[DD-RSH-CAM] zircon-type ScVO4 [I41/amd]: calculated band-gap energy = 5.45 eV; vs measured: optical gap = 3.49 eV (77 K, lowest band of the luminescence excitation spectrum)
[HSE06] Sc6Co5Cu3Sn6 [P3m1]: calculated band-gap energy = 0.00 eV
[r²SCAN] CoScSn [No. 189]: calculated band-gap energy = 0.00 eV
[DD-r²SCANH] NaS₂ [No. 122]: calculated band-gap energy = 3.80 eV
[HSE06] Al₂As₁₀Au₃GaLi₁₀Zn₄ [No. 21]: calculated band-gap energy = 0.99 eV
[DD-r²SCANH with spin-orbit coupling] β-NaFeO2-type CdGeN₂: calculated band-gap energy = 2.56 eV
[HSE06] BeCl2 [P42/nmc]: calculated band-gap energy = 7.03 eV
[HSE06] BaGa₃LiN₄ [No. 10]: calculated band-gap energy = 2.38 eV
[HSE06] BaTaNbSe4 [Pbcm]: calculated band-gap energy = 1.01 eV
[r²SCAN] BeNV₃ [No. 63]: calculated band-gap energy = 0.00 eV
[HSE06] AsK₂Te₃Tl [No. 198]: calculated band-gap energy = 1.67 eV
[DD-RSH-CAM with spin-orbit coupling] wurtzite Ge₀.₅Si₀.₅ [No. 186]: calculated band-gap energy = 0.81 eV; vs measured: Ge0.5Si0.5 (alloy, amorphous): optical gap = 1.43 eV (film, hydrogenated a-Si,Ge:H, about 50 at.% Ge, magnetron sputtered, Tauc plot)
[r²SCAN] HfTeO5 [C2/c]: calculated band-gap energy = 2.75 eV
[HSE06] As₂Ba₂Zn [No. 72]: calculated band-gap energy = 1.21 eV
[r²SCAN0] F₆K₂Pb [No. 164]: calculated band-gap energy = 7.04 eV
[HSE06] Ga₂Te₅ [No. 14]: calculated band-gap energy = 1.23 eV; vs measured: Ga2Te5 (I4/m): smallest direct gap = 1.36 eV (film, optical absorption corrected for scattering)